First-principles data

crystal  space group  system  theory  remark  result  experiment
HfO2  C2/m  -  r2SCAN  -  mean atomic volume 14.3 Å³ per atom  HfO2 (P21/c): volume 11.53 Å³/atom (diffraction)
Cu2 S3 Sn1  Fdd2  -  HISS  -  calculated band gap 0.97 eV  -
Al2 Ga2 La1 Y1  P-3m1  -  PET-MAD-S 1.6 (machine-learned potential)  without LO-TO splitting  highest-frequency Γ mode without LO–TO splitting 323 cm^-1  -
Ag1 Al1 Sc4 Zn2 (10-10)  R-3m  t<sub>film</sub> = 6.8 Å  HSE06  -  calculated band gap 0.00 eV  -
Pb1 Pd1 Ti1  F-43m  -  HSE06  -  calculated max. energy gap near E<sub>F</sub> 0.605 eV; calculated gap between the highest occupied and lowest unoccupied levels 0.605 eV  -
Hf1 N4 Sc4  I4/m  -  PBEsol  -  calculated band gap 0.00 eV  -
Nb2 Se1 (100)  C2/m  t<sub>film</sub> = 6.9 Å  r2SCAN  -  workfunction 3.81 eV  -
Cd2 Mg1 Se5 Zn2  R3m  neutral Cd vacancy defect (Vac<sub>Cd</sub>) (site 1 of 2), 40-atom simulation cell, with respect to the elemental phases  SCAN+rVV10  doubtful: it includes the strain energy of another functional's geometry  defect formation enthalpy ΔH<sub>f</sub> 3.51 eV  -
As2 Be2 Li1 Na1 (11-20)  P-3m1  t<sub>film</sub> = 5.7 Å  PBEsol  -  electron affinity 3.44 eV  -
GeSiC3  Cm  P substituting for C (site 6 of 6), 1 in 18  LDA  doubtful: it includes the strain energy of another functional's geometry  energy of substitution -0.60 eV  -
Hf1 Nb11  C2/m  neutral Hf-on-Nb antisite (Hf<sub>Nb</sub>) (site 2 of 5), 36 atoms per supercell  r2SCAN  -  density of electronic states g(E) within roughly 0.4 eV on either side of the Fermi level 1.338 states/eV per atom  -
Co1 Fe1 Mn2  I-4m2  -  SevenNet-0 (machine-learned potential)  -  polycrystalline shear modulus in the Voigt-Reuss-Hill approximation 70.54 GPa; aggregate Young's modulus Y (VRH) 188.7 GPa; elastic stiffness constant C<sub>11</sub> 224.9 GPa; elastic stiffness constant C<sub>12</sub> 192.8 GPa; elastic stiffness constant C<sub>13</sub> 169.2 GPa; elastic stiffness constant C<sub>33</sub> 233.4 GPa  -
Au1 Ba1 Mg2 Zn1  I4mm  neutral Ba vacancy defect (Vac<sub>Ba</sub>), 25 atoms per supercell  HISS  -  density of electronic states g(E) within roughly 0.4 eV on either side of the Fermi level 0.539 states/eV per atom  -
Fe4 Mg1 Mn2 N2 Zn1  I4/mmm  -  LDA  -  density of electronic states g(E) within roughly 0.4 eV on either side of the Fermi level 1.121 states/eV per atom; electron spin polarization in an energy window around E<sub>F</sub> -15.94 %; largest atomic spin magnetic moment 2.401 μ_B  -
Ba1 Ga4 Pd2 Rh1  R-3m  -  r2SCAN+SOC  -  density of electronic states g(E) within roughly 0.4 eV on either side of the Fermi level 0.407 states/eV per atom  -
Ti5MnRh6  P2/m  neutral Rh vacancy (12-fold site), 24-atom cell, from the pure elements  PBEsol  -  defect formation enthalpy ΔH<sub>f</sub> 2.33 eV  -
Ni2 Pu2 Sn1 (100)  P4/mbm  t<sub>film</sub> = 3.5 Å  HISS  not the ground state  density of electronic states g(E) within roughly 0.2 eV on either side of the Fermi level 0.494 states/eV per atom; electron spin polarization in an energy window around E<sub>F</sub> 43.83 %; largest atomic spin magnetic moment 4.735 μ_B  -
Cu1 Fe2 Ni3 (110)  P4/mmm  t<sub>film</sub> = 5.3 Å  PBEsol  -  density of electronic states g(E) within roughly 0.2 eV on either side of the Fermi level 1.050 states/eV per atom; largest atomic spin magnetic moment 2.979 μ_B  -
Cd2 In2 O5  R3m  -  r2SCAN+D3(BJ)  -  electron effective mass m* 0.14 m_0  -
RuCuAl4  I4/mmm  Co substituting for Ru, 1 in 4  LDA  -  density of electronic states g(E) within roughly 0.4 eV on either side of the Fermi level 0.475 states/eV per atom  -
Ba3 Bi4 Sc2  C2/m  -  PBEsol  doubtful: the gap is so narrow that the bands may be inverted  electron effective mass m* 0.74 m_0  -
NbMo3Se6Te2  P3m1  -  HSE06  -  density of electronic states g(E) within roughly 0.4 eV on either side of the Fermi level 0.214 states/eV per atom  -
K3TiTa2O9  P-3m1  neutral Ti-on-K antisite (site 1 of 2), 30-atom cell  r2SCAN  -  mean radial displacement of the defect's first coordination shell (positive outward) -0.070 angstrom; maximum host-atom displacement Δr<sub>max</sub> 0.798 angstrom  -
Te1 Ti2  I4/mmm  -  HSE06  -  density of electronic states g(E) within roughly 0.4 eV on either side of the Fermi level 0.554 states/eV per atom  -